Simulation summary

PBEsol+D4 gives AmP (space group Fm-3m) an atomic volume of 21.5 Å³ per atom. As measured, it has a volume of 23.29 Å³/atom (diffraction).

DFT (r2SCAN) predicts that Nb₂Cr₃C₂ (space group C2/m) has an incompressibility of 288 GPa.

hybrid DFT (HSE06) gives Al on the Cd site (AlCd) in Cs₂CdI₄ (cesium tetraiodocadmate) (space group P2₁/m) (1 in 4) an energy of substitution of 1.29 eV.

vdW-DF3-opt2 gives Cd on the Cu site (CdCu) in BaLaCuO₄ (space group I4mm) (1 in 5) (remark: doubtful: the average over energy may be far from the value at the Fermi level itself, and can even change the other way) an average DOS within approximately ±0.4 eV of the Fermi level of 0.285 states/eV per atom.